CuB2S4O16 (P-1): calculated and measured properties

Volume. In the lab it is 12.33 Å³/atom (diffraction) and 11.75 Å³/atom (300 K, diffraction). Calculations give 11.94 Å³/atom with r2SCAN.